DFT results

formula  symmetry  case  measured  theory  remark  result
RbCaCO3F  P-6m2  -  -  PBEsol  -  ΔHf -2.49 eV per atom
Hg3SeTe2  Pmm2  -  -  PET-MAD-S 1.6 (machine-learned potential)  -  ΔHf -0.22 eV per atom
Hf3Ru2Pt  P4/mmm  -  -  WC  doubtful: it includes the strain energy of another functional's geometry  ΔHf -0.80 eV per atom
monoclinic LaInCu2O4  P2/m  -  -  revM11  -  calculated VBM–CBM gap 8.39 eV
TiSnS4  P3m1  -2% biaxial strain in the (0001) plane  -  r²SCAN+D3(BJ)  -  softest optical mode frequency at q = 0 (negative if unstable) 26.73 cm⁻¹
hexagonal NaLuO2  P6_3/mmc  -2% uniaxial deformation along [1-100]  -  B1WC  -  calculated VBM–CBM gap 5.08 eV
Cs2LiAg3F6  C2  on the lattice of Cs2Na3LiF6  -  BLYP  -  calculated lowest direct band-gap energy E_dir 1.660 eV
Zn2SeTe  P-4m2  +0.5% uniaxial strain along [001]  unstrained ZnSe0.5Te0.5 (alloy, F-43m): band gap = 2.12 eV  HSE03  -  calculated VBM–CBM gap 1.75 eV
CsIO3  R3m  on the lattice of RbIO3  unstrained CsIO3 (R3m): band gap = 4.2 eV (powder)  HSE06  -  calculated VBM–CBM gap 4.09 eV
rhombohedral In7As2Sb5  R3m  -0.75% uniaxial deformation along [11-20]  -  r2SCAN  -  calculated VBM–CBM gap 0.00 eV
tetragonal HfCoNiSi2  I-4m2  -  -  PBEsol  -  magnetic moment 0.08 μB per atom
CSi2  C2/m  -  -  GFN1-xTB (tight binding)  -  volume 14.4 Å^3/atom
CdCuGe2P4  I-4  -  -  r2SCAN  -  density of states within about 0.2 eV of the Fermi energy 0.475 states/eV per atom
β-CoAl  -  +3% (111) biaxial strain  -  PBEsol  without LO-TO splitting  highest phonon wavenumber at q = 0 (without LO–TO splitting) 353 cm⁻¹
tetragonal BeZnGe2As4  I-4  -  -  GLLB-SC  -  electron band mass 0.21 m0
triclinic SeTe2  P1  -0.5% (001) biaxial strain  -  HSE06+D3  -  softest optical mode frequency at q = 0 (negative if unstable) 44.05 cm⁻¹